Computed values

When CsAgF₃ in I4/mcm (+2.4% biaxial strain in the (001) plane) is calculated with vdW-DF-cx, the average volume per atom is 17.9 A^3/atom. Experimentally, unstrained CsAgF3 (I4/mcm) has a volume of 17.94 Å³/atom (diffraction). When Fe₂PtPdNi₄ in Pmmm is calculated with PBEsol, the average volume per atom is 11.9 A^3/atom. When Hg₂SeTe in P4̄m2 (-1.5% uniaxial strain along [001]) is calculated with Stillinger-Weber (force field), the average volume per atom is 30.7 A^3/atom. When chalcopyrite MgSiAs₂ is calculated with PET-OMat-S+D3(BJ) (machine-learned potential), the average volume per atom is 23.2 A^3/atom. When SiH in P3̄m1 is calculated with LDA, the average volume per atom is 14.9 A^3/atom. In experiments on it, the volume is 17.15 Å³/atom (diffraction). We ran r²SCAN on InGa₃O₆ in R3̄ (R-3 order with 50% unlike pairs) and found that its average volume per atom is 10.4 A^3/atom. When FeCoPtNi in P2/m is calculated with PBEsol, the average volume per atom is 12.1 A^3/atom. We ran PBEsol on Fe₃Si in Pm3̄m and found that its average volume per atom is 11.1 A^3/atom. When Fe3Si (Fm-3m) is measured, the volume is 11.34 Å³/atom (diffraction). When HfZrO₄ in Pc (at 12 GPa) is calculated with r²SCAN, the average volume per atom is 10.8 A^3/atom. We ran PET-OMat-S (machine-learned potential) on Ga3AgSn in R3m (remark: doubtful: it relaxed to a cell whose proportions differ from the given one's by over 8%) and found that its average volume per atom is 20.7 A^3/atom. We ran PET-OMAD-S (machine-learned potential) on TlI-type TlCl in Cmcm and found that its average volume per atom is 29.1 A^3/atom. In the lab, TlCl (Pm-3m) shows a volume of 29.68 Å³/atom (diffraction). When ZrSi₄C₅ in I4̄ is calculated with SevenNet-l3i5 (machine-learned potential), the average volume per atom is 11.3 A^3/atom.